Relaxed structures from a DFT study of C on S's site in Sb2S3 (Pnma)

They can include metastable forms and reference structures, such as a clean host or a free molecule. Learned potentials proposed many of the starting structures, and made any amorphous part.

A periodic cell (CS35Sb24, charge -2), relaxed in r2SCAN+rVV10 with forces of up to 0.11 eV/Å left:
60
Lattice="0 0 -11.2231 0 -11.4668 0 -11.522 0 0" pbc="T T T"
Sb -5.755 -7.01 -10.647
Sb -9.683 -6.888 -10.367
Sb -1.832 -6.881 -10.368
S -9.618 -1.471 -10.159
S -5.782 -1.47 -10.151
S -1.945 -1.474 -10.157
S -9.586 -9.212 -9.529
S -5.757 -9.202 -9.515
S -1.946 -9.209 -9.532
Sb -7.697 -2.589 -8.895
Sb -3.861 -2.588 -8.892
Sb -0.018 -2.592 -8.906
S -0.002 -6.292 -8.733
S -7.701 -6.242 -8.743
S -3.824 -6.242 -8.749
S -7.703 -0.547 -7.4
S -3.843 -0.546 -7.4
S -0.008 -0.541 -7.403
Sb -7.66 -8.233 -7.215
Sb -3.813 -8.221 -7.209
S -9.61 -3.416 -6.604
S -5.767 -3.43 -6.621
S -1.917 -3.416 -6.602
Sb -11.509 -8.67 -6.405
S -5.744 -7.151 -5.955
S -9.49 -7.151 -5.876
S -1.985 -7.109 -5.896
Sb -9.598 -1.128 -5.631
Sb -5.779 -1.134 -5.621
Sb -1.949 -1.127 -5.636
Sb -7.682 -4.554 -4.867
Sb -3.838 -4.546 -4.86
Sb -11.518 -4.538 -4.836
S -7.713 -10.108 -4.657
S -3.83 -10.101 -4.664
C -0.008 -9.48 -4.458
S -7.681 -2.265 -3.901
S -3.847 -2.259 -3.895
S -0.003 -2.271 -3.849
Sb -5.772 -9.075 -3.363
Sb -9.762 -8.957 -3.387
Sb -1.775 -8.958 -3.392
S -9.591 -5.16 -3.1
S -5.758 -5.18 -3.11
S -1.919 -5.159 -3.1
S -9.67 -10.979 -1.815
S -5.765 -11.041 -1.826
S -1.876 -10.982 -1.816
Sb -5.746 -3.162 -1.56
Sb -9.573 -3.127 -1.583
Sb -1.912 -3.124 -1.588
S -7.631 -8.049 -1.059
S -3.903 -8.043 -1.062
S -0.009 -8.036 -1.017
S -11.499 -4.232 -0.359
S -7.659 -4.284 -0.335
S -3.822 -4.277 -0.336
Sb -7.748 -10.278 -0.052
Sb -3.809 -10.279 -0.054
Sb -0.022 -10.289 -0.033

A periodic cell (CS35Sb24), relaxed in r2SCAN+rVV10 with forces of up to 0.25 eV/Å left:
60
Lattice="0 0 -11.2231 0 -11.4668 0 -11.522 0 0" pbc="T T T"
Sb -5.741 -6.975 -10.652
Sb -9.652 -6.964 -10.513
Sb -1.833 -6.962 -10.529
S -9.725 -1.46 -9.975
S -5.797 -1.482 -10.033
S -1.869 -1.472 -10.026
S -9.557 -9.228 -9.555
S -5.753 -9.233 -9.62
S -1.952 -9.236 -9.593
Sb -0.03 -3.022 -9.322
S -3.85 -6.255 -8.849
S -11.519 -6.238 -8.834
S -7.646 -6.246 -8.83
Sb -7.743 -2.597 -8.788
Sb -3.837 -2.597 -8.818
Sb -7.637 -8.21 -7.304
Sb -3.834 -8.206 -7.294
S -7.738 -0.546 -7.278
S -3.821 -0.547 -7.298
Sb -11.503 -8.364 -6.926
S -5.768 -3.432 -6.535
S -9.67 -3.323 -6.457
S -1.86 -3.329 -6.464
S -11.519 -11.135 -6.289
S -9.508 -7.1 -5.953
S -5.725 -7.138 -5.988
S -1.976 -7.069 -5.969
Sb -5.774 -1.115 -5.681
Sb -2.071 -1.153 -5.303
Sb -9.488 -1.146 -5.279
C -0.011 -9.79 -5.045
Sb -7.676 -4.589 -4.756
Sb -3.833 -4.587 -4.75
Sb -11.52 -4.511 -4.837
S -7.714 -10.036 -4.687
S -3.825 -10.033 -4.676
Sb -9.808 -9.103 -3.691
Sb -1.718 -9.1 -3.701
S -7.617 -2.338 -3.698
S -3.901 -2.333 -3.692
S -0.01 -2.312 -3.677
Sb -5.773 -8.942 -3.274
S -9.597 -5.192 -3.023
S -5.756 -5.216 -3.019
S -1.925 -5.191 -3.022
S -9.684 -11.026 -1.936
S -5.765 -11.009 -1.88
S -1.833 -11.019 -1.939
Sb -9.491 -3.116 -1.632
Sb -2.021 -3.104 -1.631
Sb -5.755 -3.185 -1.423
S -7.68 -8.079 -1.169
S -3.845 -8.077 -1.176
S -11.504 -8.036 -1.054
S -11.508 -4.246 -0.351
Sb -0.008 -10.334 -0.185
S -7.678 -4.287 -0.24
S -3.823 -4.277 -0.23
Sb -7.732 -10.295 -0.132
Sb -3.8 -10.298 -0.136

A periodic cell (CS35Sb24, charge +2), relaxed in r2SCAN+rVV10 with forces of up to 0.15 eV/Å left:
60
Lattice="0 0 -11.2231 0 -11.4668 0 -11.522 0 0" pbc="T T T"
Sb -9.544 -6.936 -10.553
Sb -1.976 -6.947 -10.581
Sb -5.756 -6.947 -10.484
S -5.783 -1.525 -10.118
S -1.874 -1.433 -10.073
S -9.71 -1.413 -10.015
S -5.761 -9.226 -9.481
S -1.895 -9.168 -9.507
S -9.635 -9.146 -9.452
Sb -0.026 -2.942 -9.401
Sb -3.821 -2.651 -8.908
Sb -7.745 -2.643 -8.876
S -0.009 -6.123 -8.834
S -7.675 -6.268 -8.732
S -3.824 -6.278 -8.744
Sb -11.5 -8.109 -7.393
S -7.704 -0.569 -7.378
S -3.827 -0.576 -7.396
Sb -7.681 -8.304 -7.251
Sb -3.813 -8.299 -7.24
S -9.645 -3.459 -6.593
S -5.76 -3.46 -6.632
S -1.855 -3.47 -6.597
S -11.509 -10.413 -5.911
S -9.62 -7.234 -5.94
S -5.739 -7.236 -5.935
S -1.881 -7.238 -5.914
Sb -5.756 -1.124 -5.792
Sb -2.112 -1.301 -5.479
Sb -9.402 -1.291 -5.448
Sb -11.501 -4.59 -4.886
Sb -7.636 -4.635 -4.888
Sb -3.827 -4.648 -4.868
S -7.748 -10.103 -4.647
S -3.842 -10.112 -4.612
C -0.025 -9.815 -4.375
S -7.67 -2.304 -3.89
S -3.818 -2.304 -3.887
S -11.517 -2.368 -3.748
Sb -9.707 -8.977 -3.4
Sb -5.8 -9.016 -3.401
Sb -1.867 -8.96 -3.441
S -9.55 -5.22 -3.09
S -1.951 -5.214 -3.085
S -5.745 -5.119 -3.122
S -9.63 -10.995 -1.837
S -5.784 -10.997 -1.784
S -1.894 -10.978 -1.844
Sb -9.524 -3.153 -1.716
Sb -1.966 -3.128 -1.718
Sb -5.751 -3.16 -1.39
S -11.514 -8.046 -1.08
S -7.669 -8.048 -0.999
S -3.872 -8.048 -1.017
S -11.502 -4.26 -0.404
S -7.67 -4.296 -0.29
S -3.822 -4.275 -0.282
Sb -7.686 -10.317 -0.073
Sb -3.862 -10.306 -0.063
Sb -0.024 -10.321 -0.122

A periodic cell (CS35Sb24, charge +4), relaxed in r2SCAN+rVV10 with forces of up to 0.19 eV/Å left:
60
Lattice="0 0 -11.2231 0 -11.4668 0 -11.522 0 0" pbc="T T T"
Sb -0.228 -10.517 -11.106
Sb -5.827 -6.878 -10.397
Sb -2.171 -6.868 -10.404
Sb -9.632 -6.864 -10.305
S -9.607 -1.481 -10.313
S -1.852 -1.449 -10.26
S -5.723 -1.436 -10.202
S -5.995 -9.287 -9.719
S -9.642 -9.22 -9.533
S -1.899 -9.204 -9.455
Sb -11.506 -2.537 -8.93
Sb -7.615 -2.499 -8.877
Sb -3.809 -2.521 -8.941
S -3.971 -6.418 -8.725
S -7.702 -6.325 -8.647
S -0.015 -6.288 -8.625
Sb -0.177 -8.486 -7.51
S -3.753 -0.561 -7.367
S -11.473 -0.537 -7.398
S -7.677 -0.494 -7.374
Sb -7.653 -8.441 -7.108
Sb -3.906 -8.637 -6.865
S -5.714 -3.434 -6.719
S -1.855 -3.477 -6.642
S -9.554 -3.446 -6.639
S -1.936 -7.42 -6.015
S -9.576 -7.216 -5.985
S -5.754 -7.219 -5.941
Sb -9.548 -1.198 -5.617
Sb -5.7 -1.211 -5.631
Sb -1.864 -1.233 -5.616
Sb -11.5 -4.604 -5.008
Sb -7.594 -4.545 -4.964
Sb -3.773 -4.634 -4.881
S -3.899 -10.024 -4.56
S -7.799 -9.79 -4.456
S -11.461 -2.41 -3.903
S -7.63 -2.327 -3.904
S -3.798 -2.35 -3.921
Sb -9.309 -7.956 -3.57
Sb -5.741 -8.83 -3.329
S -9.518 -5.308 -3.17
S -5.709 -5.262 -3.164
S -1.877 -5.328 -3.192
Sb -1.887 -8.891 -3.047
C -10.885 -9.206 -2.581
S -10.147 -10.7 -2.165
S -5.816 -10.942 -1.874
S -2.024 -11.032 -1.792
Sb -1.845 -3.317 -1.656
Sb -5.695 -3.289 -1.615
S -7.856 -7.942 -1.267
Sb -9.539 -3.208 -1.325
S -11.506 -8.245 -1.189
S -3.796 -8.076 -1.025
S -11.465 -4.416 -0.317
S -7.593 -4.361 -0.258
S -3.749 -4.362 -0.331
Sb -7.848 -10.183 -0.231
Sb -4.076 -10.417 -0.107

A periodic cell (CS35Sb24, charge -1, atomic moments summing to 0.6 μB), relaxed in r2SCAN+rVV10 with forces of up to 0.12 eV/Å left:
60
Lattice="0 0 -11.2231 0 -11.4668 0 -11.522 0 0" pbc="T T T"
Sb -0.019 -10.272 -11.221
Sb -5.757 -6.977 -10.597
Sb -9.687 -6.882 -10.38
Sb -1.823 -6.867 -10.386
S -9.616 -1.454 -10.172
S -1.947 -1.451 -10.169
S -5.782 -1.448 -10.164
S -9.579 -9.201 -9.519
S -5.752 -9.188 -9.49
S -1.954 -9.199 -9.548
Sb -7.697 -2.576 -8.921
Sb -3.858 -2.571 -8.917
Sb -0.018 -2.581 -8.926
S -0.006 -6.308 -8.732
S -7.691 -6.236 -8.733
S -3.818 -6.234 -8.743
S -7.699 -0.547 -7.397
S -3.845 -0.54 -7.394
S -0.011 -0.544 -7.41
Sb -7.67 -8.246 -7.248
Sb -3.808 -8.226 -7.227
S -9.609 -3.428 -6.61
S -5.76 -3.434 -6.611
S -1.913 -3.42 -6.604
Sb -0.006 -8.644 -6.465
S -5.736 -7.177 -5.961
S -9.566 -7.153 -5.915
S -1.935 -7.106 -5.895
Sb -9.591 -1.152 -5.648
Sb -5.777 -1.158 -5.625
Sb -1.954 -1.143 -5.645
Sb -7.673 -4.558 -4.857
Sb -3.836 -4.547 -4.852
Sb -11.514 -4.534 -4.832
S -7.769 -10.065 -4.622
S -3.788 -10.055 -4.61
C -0.019 -9.428 -4.444
S -7.683 -2.271 -3.906
S -3.847 -2.262 -3.9
S -0.002 -2.276 -3.841
Sb -9.717 -8.957 -3.358
Sb -1.834 -8.954 -3.35
Sb -5.781 -9.011 -3.294
S -9.585 -5.171 -3.096
S -5.757 -5.18 -3.109
S -1.923 -5.164 -3.092
S -9.669 -10.965 -1.815
S -5.774 -11.026 -1.837
S -1.864 -10.966 -1.815
Sb -5.746 -3.163 -1.551
Sb -9.574 -3.14 -1.59
Sb -1.91 -3.132 -1.592
S -7.63 -8.038 -1.055
S -3.909 -8.035 -1.079
S -11.517 -8.025 -0.992
S -11.5 -4.232 -0.353
S -7.654 -4.282 -0.324
S -3.825 -4.273 -0.325
Sb -7.739 -10.273 -0.061
Sb -3.812 -10.268 -0.062

A periodic cell (CS35Sb24, charge +1, atomic moments summing to 0.5 μB), relaxed in r2SCAN+rVV10 with forces of up to 0.57 eV/Å left:
60
Lattice="0 0 -11.2231 0 -11.4668 0 -11.522 0 0" pbc="T T T"
Sb -1.948 -6.941 -10.557
Sb -5.759 -6.962 -10.517
Sb -9.565 -6.933 -10.54
S -5.793 -1.525 -10.109
S -1.882 -1.453 -10.095
S -9.704 -1.431 -10.042
S -9.608 -9.166 -9.487
S -5.759 -9.205 -9.469
S -1.915 -9.177 -9.511
Sb -0.025 -2.963 -9.397
S -0.002 -6.09 -8.852
Sb -7.747 -2.628 -8.858
Sb -3.824 -2.634 -8.895
S -7.7 -6.259 -8.738
S -3.809 -6.263 -8.749
Sb -11.507 -8.165 -7.416
S -7.715 -0.561 -7.363
S -3.823 -0.564 -7.386
Sb -7.679 -8.286 -7.246
Sb -3.819 -8.278 -7.238
S -5.759 -3.455 -6.626
S -9.648 -3.38 -6.565
S -1.861 -3.384 -6.573
S -11.499 -10.586 -5.973
S -9.627 -7.25 -5.932
S -1.879 -7.251 -5.911
S -5.745 -7.208 -5.938
Sb -5.757 -1.131 -5.76
Sb -9.42 -1.193 -5.396
Sb -2.093 -1.204 -5.423
Sb -7.647 -4.61 -4.875
Sb -3.81 -4.617 -4.864
Sb -11.502 -4.537 -4.912
S -7.741 -10.125 -4.634
S -3.846 -10.124 -4.617
C -0.021 -9.897 -4.395
S -7.63 -2.321 -3.848
S -3.861 -2.323 -3.837
S -0.002 -2.326 -3.756
Sb -9.749 -9.01 -3.455
Sb -1.817 -9.008 -3.483
Sb -5.791 -9.032 -3.368
S -9.577 -5.207 -3.108
S -5.745 -5.173 -3.122
S -1.929 -5.203 -3.1
S -9.612 -10.997 -1.813
S -5.774 -11.011 -1.778
S -1.916 -10.996 -1.809
Sb -9.504 -3.145 -1.719
Sb -1.992 -3.116 -1.727
Sb -5.752 -3.188 -1.453
S -11.513 -8.056 -1.089
S -7.654 -8.05 -1.016
S -3.881 -8.053 -1.023
S -11.503 -4.244 -0.42
S -7.674 -4.314 -0.307
S -3.821 -4.29 -0.298
Sb -7.695 -10.315 -0.059
Sb -3.845 -10.308 -0.05
Sb -0.018 -10.321 -0.119

A periodic cell (CS35Sb24, charge +3, atomic moments summing to 0.6 μB), relaxed in r2SCAN+rVV10:
60
Lattice="0 0 -11.2231 0 -11.4668 0 -11.522 0 0" pbc="T T T"
Sb -9.53 -6.924 -10.547
Sb -5.764 -6.925 -10.473
Sb -1.984 -6.933 -10.55
S -5.775 -1.513 -10.144
S -1.876 -1.422 -10.101
S -9.706 -1.399 -10.031
S -9.637 -9.151 -9.492
S -5.768 -9.23 -9.531
S -1.888 -9.164 -9.501
Sb -0.025 -2.921 -9.417
Sb -7.733 -2.627 -8.898
Sb -3.82 -2.64 -8.929
S -3.838 -6.281 -8.759
S -11.516 -6.114 -8.842
S -7.675 -6.279 -8.749
Sb -11.498 -8.069 -7.382
S -7.693 -0.56 -7.392
S -3.82 -0.574 -7.402
Sb -7.681 -8.311 -7.203
Sb -3.792 -8.301 -7.201
S -9.646 -3.479 -6.619
S -1.858 -3.511 -6.622
S -5.754 -3.449 -6.641
S -5.742 -7.213 -5.952
S -9.6 -7.215 -5.929
S -1.884 -7.192 -5.936
Sb -5.757 -1.111 -5.804
S -0.085 -10.364 -5.697
Sb -2.109 -1.36 -5.505
Sb -9.408 -1.33 -5.479
Sb -3.83 -4.654 -4.889
Sb -11.491 -4.604 -4.889
Sb -7.625 -4.626 -4.9
S -7.756 -10.055 -4.616
S -3.827 -10.067 -4.586
C -0.044 -9.729 -4.228
S -7.688 -2.285 -3.906
S -3.807 -2.301 -3.913
S -11.505 -2.372 -3.775
Sb -5.792 -8.998 -3.383
Sb -9.666 -8.944 -3.258
Sb -1.926 -8.945 -3.232
S -9.54 -5.225 -3.1
S -1.948 -5.228 -3.101
S -5.746 -5.109 -3.139
S -9.636 -11.013 -1.84
S -5.778 -10.992 -1.784
S -1.903 -11.013 -1.825
Sb -9.528 -3.159 -1.726
Sb -1.962 -3.157 -1.712
Sb -5.75 -3.154 -1.405
S -0.006 -8.069 -1.131
S -7.686 -8.058 -1.044
S -3.85 -8.059 -1.049
S -11.498 -4.272 -0.407
S -7.666 -4.287 -0.302
S -3.82 -4.28 -0.296
Sb -7.677 -10.32 -0.067
Sb -0.011 -10.321 -0.085
Sb -3.884 -10.316 -0.048

A periodic cell (CS35Sb24, charge +6), relaxed in r2SCAN+rVV10 with forces of up to 0.47 eV/Å left:
60
Lattice="0 0 -11.2231 0 -11.4668 0 -11.522 0 0" pbc="T T T"
Sb -11.172 -10.275 -11.125
Sb -9.384 -6.712 -10.327
Sb -5.647 -6.67 -10.316
Sb -1.713 -6.738 -10.308
S -1.997 -1.447 -10.233
S -5.836 -1.31 -10.174
S -9.738 -1.24 -10.19
S -5.566 -9.186 -9.812
S -9.437 -9.186 -9.69
S -1.808 -9.046 -9.414
Sb -7.773 -2.371 -8.967
Sb -3.921 -2.513 -8.895
Sb -0.059 -2.441 -8.878
S -7.528 -6.372 -8.644
S -11.294 -6.216 -8.637
S -3.828 -6.186 -8.639
Sb -3.655 -8.351 -7.336
Sb -11.396 -8.347 -7.276
S -7.768 -0.517 -7.265
S -3.855 -0.541 -7.304
S -0.154 -0.46 -7.229
Sb -7.56 -8.534 -6.81
S -1.986 -3.547 -6.762
S -5.836 -3.513 -6.628
S -9.671 -3.424 -6.568
S -1.784 -7.307 -6.036
S -9.505 -7.274 -5.898
S -5.591 -7.334 -5.869
Sb -2.018 -1.367 -5.643
Sb -5.832 -1.257 -5.568
Sb -9.678 -1.174 -5.534
Sb -4.064 -4.651 -5.016
Sb -0.02 -4.582 -5.01
Sb -7.807 -4.611 -4.847
S -3.766 -10.166 -4.723
S -7.566 -9.921 -4.447
C -2.538 -10.998 -4.039
S -3.853 -2.436 -3.939
S -0.194 -2.347 -3.934
S -7.75 -2.337 -3.832
Sb -5.675 -8.757 -3.188
S -9.71 -5.222 -3.128
S -5.822 -5.243 -3.135
Sb -9.371 -8.786 -3.04
S -1.929 -5.311 -3.04
Sb -1.71 -7.766 -2.809
S -1.64 -11.087 -2.723
S -9.585 -10.959 -1.837
S -5.514 -10.918 -1.849
Sb -9.643 -3.208 -1.623
Sb -5.785 -3.206 -1.639
S -7.612 -8.081 -1.34
Sb -1.935 -3.167 -1.266
S -3.612 -7.855 -1.152
S -11.455 -7.888 -1.001
S -7.723 -4.208 -0.324
Sb -7.433 -10.418 -0.183
S -11.496 -4.271 -0.159
S -3.905 -4.295 -0.231
Sb -3.707 -10.133 -0.059

A periodic cell (CS35Sb24, charge +5, atomic moments summing to 0.6 μB), relaxed in r2SCAN+rVV10 with forces of up to 0.41 eV/Å left:
60
Lattice="0 0 -11.2231 0 -11.4668 0 -11.522 0 0" pbc="T T T"
Sb -11.131 -10.328 -11.12
Sb -9.377 -6.734 -10.352
Sb -5.661 -6.693 -10.311
Sb -1.705 -6.745 -10.295
S -1.996 -1.441 -10.232
S -9.742 -1.261 -10.219
S -5.845 -1.316 -10.185
S -5.55 -9.177 -9.84
S -9.464 -9.188 -9.642
S -1.816 -9.042 -9.389
Sb -7.772 -2.385 -8.989
Sb -3.931 -2.495 -8.892
Sb -0.05 -2.437 -8.858
S -7.539 -6.369 -8.641
S -11.299 -6.211 -8.635
S -3.849 -6.189 -8.631
Sb -3.634 -8.383 -7.392
Sb -11.402 -8.359 -7.309
S -7.754 -0.528 -7.279
S -3.875 -0.528 -7.329
S -0.096 -0.458 -7.279
Sb -7.574 -8.527 -6.821
S -1.967 -3.578 -6.746
S -5.823 -3.513 -6.644
S -9.663 -3.44 -6.59
S -1.804 -7.34 -6.053
S -9.516 -7.284 -5.903
S -5.614 -7.336 -5.857
Sb -5.824 -1.255 -5.597
Sb -2.007 -1.34 -5.613
Sb -9.682 -1.199 -5.55
Sb -4.022 -4.624 -5.053
Sb -0.009 -4.589 -5.032
Sb -7.78 -4.646 -4.82
S -3.824 -10.081 -4.688
S -7.573 -9.914 -4.433
C -2.628 -10.891 -3.924
S -3.857 -2.439 -3.926
S -0.123 -2.39 -3.907
S -7.746 -2.358 -3.842
Sb -5.662 -8.695 -3.3
S -9.667 -5.274 -3.117
S -1.914 -5.292 -3.057
S -5.809 -5.244 -3.141
Sb -9.367 -8.77 -2.985
Sb -1.653 -7.727 -2.814
S -1.943 -11.073 -2.473
S -5.543 -10.883 -1.864
S -9.596 -10.96 -1.837
Sb -9.638 -3.242 -1.646
Sb -5.774 -3.214 -1.648
S -7.658 -8.048 -1.263
Sb -1.923 -3.144 -1.257
S -3.572 -7.856 -1.2
S -11.452 -7.897 -0.954
Sb -3.649 -10.197 -0.251
S -7.707 -4.219 -0.314
S -11.501 -4.284 -0.176
S -3.885 -4.296 -0.247
Sb -7.376 -10.356 -0.127

A periodic cell (CS35Sb24, charge -2), relaxed in r2SCAN+rVV10 with forces of up to 0.13 eV/Å left:
60
Lattice="0 0 -11.2231 0 -11.4668 0 -11.522 0 0" pbc="T T T"
Sb -11.484 -10.324 -11.12
Sb -1.569 -7.18 -11.115
Sb -9.764 -7.147 -10.706
Sb -5.729 -6.82 -10.296
S -9.579 -1.491 -10.139
S -5.779 -1.488 -10.147
S -1.938 -1.485 -10.143
S -1.892 -9.148 -9.609
S -9.519 -9.242 -9.401
S -5.718 -9.149 -9.447
S -0.011 -6.307 -8.899
Sb -7.679 -2.624 -8.898
Sb -3.839 -2.579 -8.865
Sb -0.005 -2.556 -8.86
S -3.816 -6.15 -8.756
S -7.608 -6.204 -8.691
S -7.689 -0.566 -7.39
S -3.853 -0.527 -7.398
S -0.007 -0.508 -7.389
Sb -3.787 -8.098 -7.268
Sb -11.466 -8.167 -7.248
Sb -7.651 -8.204 -7.174
S -9.608 -3.406 -6.597
S -5.744 -3.425 -6.574
S -1.912 -3.419 -6.615
S -9.593 -7.111 -5.941
S -5.685 -7.149 -5.861
S -1.857 -7.079 -5.939
Sb -9.634 -1.128 -5.595
Sb -5.872 -1.074 -5.607
Sb -1.978 -1.14 -5.63
Sb -7.624 -4.535 -4.905
Sb -3.849 -4.521 -4.864
Sb -11.491 -4.539 -4.849
S -7.572 -10.11 -4.707
S -3.828 -10.097 -4.616
S -0.043 -9.957 -4.44
S -11.514 -2.264 -3.865
S -7.691 -2.26 -3.908
S -3.799 -2.27 -3.842
Sb -5.853 -9.041 -3.427
Sb -2.02 -8.995 -3.332
S -9.569 -5.172 -3.105
S -5.752 -5.155 -3.122
S -1.883 -5.192 -3.092
Sb -10.077 -8.66 -2.671
S -5.742 -11.024 -1.789
S -9.585 -10.921 -1.752
S -1.887 -10.962 -1.725
Sb -1.888 -3.172 -1.595
Sb -5.731 -3.146 -1.552
Sb -9.565 -3.185 -1.549
S -7.665 -8.09 -1.063
S -3.833 -8.099 -1.073
C -11.327 -8.317 -0.763
S -11.462 -4.299 -0.322
S -7.634 -4.308 -0.327
S -3.817 -4.276 -0.347
Sb -7.613 -10.319 -0.056
Sb -3.8 -10.31 -0.022

A periodic cell (CS35Sb24), relaxed in r2SCAN+rVV10 with forces of up to 0.19 eV/Å left:
60
Lattice="0 0 -11.2231 0 -11.4668 0 -11.522 0 0" pbc="T T T"
Sb -7.797 -10.26 -11.161
Sb -0.251 -10.533 -10.849
Sb -5.812 -6.813 -10.372
Sb -2.032 -6.814 -10.273
S -9.587 -1.483 -10.18
S -5.775 -1.455 -10.179
S -1.988 -1.529 -10.127
S -9.66 -9.163 -9.548
S -5.846 -9.166 -9.502
S -1.943 -9.194 -9.478
Sb -7.683 -2.583 -8.911
Sb -3.896 -2.631 -8.91
Sb -0.002 -2.583 -8.88
S -7.669 -6.129 -8.75
S -3.858 -6.313 -8.699
S -0.115 -6.164 -8.713
Sb -7.606 -8.134 -7.385
S -3.847 -0.57 -7.395
S -11.501 -0.518 -7.422
S -7.67 -0.536 -7.426
Sb -0.112 -8.124 -7.243
Sb -3.814 -8.523 -6.734
S -9.582 -3.439 -6.621
S -5.758 -3.444 -6.586
S -1.887 -3.413 -6.627
S -9.588 -7.108 -6
S -5.718 -7.148 -5.913
S -1.953 -7.154 -5.812
Sb -9.558 -1.156 -5.682
Sb -1.906 -1.153 -5.643
Sb -5.714 -1.146 -5.64
Sb -3.82 -4.526 -4.851
Sb -11.516 -4.517 -4.828
Sb -7.635 -4.509 -4.842
S -7.658 -10.049 -4.664
S -3.895 -9.97 -4.553
S -11.446 -9.944 -4.549
S -7.677 -2.258 -3.858
S -11.514 -2.246 -3.874
S -3.815 -2.23 -3.909
Sb -9.454 -8.68 -3.768
Sb -5.731 -8.902 -3.333
S -9.601 -5.16 -3.077
S -5.722 -5.156 -3.105
S -1.903 -5.159 -3.086
Sb -1.229 -8.892 -2.651
S -5.854 -10.935 -1.815
S -1.946 -11.052 -1.67
S -9.875 -10.439 -1.712
Sb -1.88 -3.144 -1.57
Sb -9.574 -3.14 -1.549
Sb -5.739 -3.145 -1.55
C -11.009 -9.124 -1.155
S -7.729 -7.993 -0.996
S -3.893 -8.048 -1.021
S -7.639 -4.283 -0.335
S -3.805 -4.277 -0.316
S -11.5 -4.243 -0.312
Sb -4.021 -10.285 -0.086
Sb -9.98 -7.422 -0.092

A periodic cell (CS35Sb24, charge +2), relaxed in r2SCAN+rVV10 with forces of up to 0.18 eV/Å left:
60
Lattice="0 0 -11.2231 0 -11.4668 0 -11.522 0 0" pbc="T T T"
Sb -7.346 -10.374 -11.074
Sb -3.51 -10.267 -11.122
Sb -5.733 -6.941 -10.575
Sb -1.963 -6.801 -10.206
S -9.737 -1.36 -10.184
S -5.897 -1.405 -10.164
Sb -9.563 -6.898 -10.122
S -2.056 -1.398 -10.127
S -5.756 -9.21 -9.44
S -1.762 -9.13 -9.43
S -9.623 -9.167 -9.137
Sb -7.827 -2.48 -8.912
Sb -3.95 -2.5 -8.861
Sb -0.102 -2.464 -8.902
S -3.836 -6.271 -8.625
S -7.704 -6.233 -8.603
S -0.019 -6.264 -8.405
Sb -11.474 -8.541 -7.373
S -7.796 -0.498 -7.337
S -3.974 -0.509 -7.331
S -0.091 -0.488 -7.314
Sb -7.611 -8.376 -7.214
Sb -3.861 -8.327 -7.059
S -5.872 -3.465 -6.556
S -9.698 -3.415 -6.567
S -2.041 -3.432 -6.598
S -9.594 -7.318 -5.896
S -5.731 -7.143 -5.907
S -1.983 -7.267 -5.818
Sb -9.724 -1.16 -5.579
Sb -5.89 -1.193 -5.61
Sb -2.043 -1.198 -5.571
Sb -7.782 -4.52 -4.827
Sb -3.957 -4.547 -4.802
Sb -0.12 -4.543 -4.836
S -7.503 -10.043 -4.491
S -3.81 -10.043 -4.493
S -0.015 -10.012 -4.421
S -0.123 -2.28 -3.859
S -7.782 -2.285 -3.81
S -3.947 -2.279 -3.807
Sb -1.952 -8.663 -3.6
Sb -8.87 -8.121 -3.62
Sb -5.666 -8.934 -3.237
C -10.439 -9.609 -3.072
S -9.768 -5.164 -3.064
S -5.862 -5.224 -3.056
S -2.006 -5.188 -3.059
S -9.708 -10.978 -2.177
S -1.768 -10.824 -1.716
S -5.621 -10.923 -1.642
Sb -5.854 -3.221 -1.55
Sb -9.701 -3.181 -1.459
Sb -1.998 -3.2 -1.517
Sb -11.289 -9.631 -0.93
S -7.745 -8.084 -0.757
S -3.762 -7.955 -0.843
S -7.783 -4.322 -0.249
S -3.918 -4.286 -0.246
S -0.071 -4.29 -0.218

A periodic cell (CS35Sb24, charge -1, atomic moments summing to 0.6 μB), relaxed in r2SCAN+rVV10 with forces of up to 0.11 eV/Å left:
60
Lattice="0 0 -11.2231 0 -11.4668 0 -11.522 0 0" pbc="T T T"
Sb -0.014 -10.292 -11.217
Sb -9.812 -7.074 -10.818
Sb -1.701 -7.074 -10.808
Sb -5.756 -6.79 -10.294
S -9.608 -1.475 -10.16
S -1.95 -1.469 -10.157
S -5.782 -1.44 -10.164
S -5.766 -9.152 -9.517
S -2.028 -9.157 -9.478
S -9.498 -9.147 -9.461
S -0.011 -6.256 -8.867
Sb -7.694 -2.57 -8.917
Sb -3.854 -2.57 -8.913
Sb -0.016 -2.568 -8.883
S -3.906 -6.153 -8.681
S -7.595 -6.142 -8.672
S -7.684 -0.537 -7.386
S -3.855 -0.538 -7.385
S -0.006 -0.538 -7.402
Sb -11.505 -8.199 -7.296
Sb -7.661 -8.139 -7.228
Sb -3.84 -8.145 -7.224
S -9.606 -3.444 -6.619
S -5.757 -3.428 -6.583
S -1.91 -3.444 -6.626
S -9.629 -7.113 -5.969
S -1.878 -7.137 -5.951
S -5.74 -7.164 -5.808
Sb -9.607 -1.167 -5.64
Sb -5.765 -1.155 -5.63
Sb -1.926 -1.172 -5.635
Sb -7.649 -4.555 -4.855
Sb -3.845 -4.558 -4.852
Sb -11.508 -4.548 -4.871
S -0.025 -10.098 -4.637
S -7.786 -9.995 -4.528
S -3.79 -10.002 -4.526
S -7.69 -2.28 -3.878
S -3.831 -2.277 -3.881
S -0.001 -2.283 -3.88
Sb -9.674 -8.985 -3.286
Sb -1.884 -8.977 -3.314
Sb -5.784 -8.932 -3.224
S -9.585 -5.198 -3.103
S -5.748 -5.168 -3.097
S -1.918 -5.196 -3.1
S -5.774 -11.003 -1.791
S -9.69 -10.961 -1.742
S -1.846 -10.946 -1.742
Sb -9.573 -3.189 -1.578
Sb -1.905 -3.186 -1.576
Sb -5.739 -3.14 -1.56
S -7.709 -8.097 -1.141
S -3.844 -8.097 -1.139
C -11.516 -8.172 -0.447
S -11.499 -4.308 -0.333
S -7.641 -4.276 -0.324
S -3.833 -4.273 -0.319
Sb -7.677 -10.277 -0.009
Sb -3.854 -10.275 -0.015
